C6H8MnO4 (C2/c): calculated and measured properties

Volume: calculated: r2SCAN+rVV10 9.39 Å³/atom | lab: 9.66 Å³/atom (120 K, diffraction)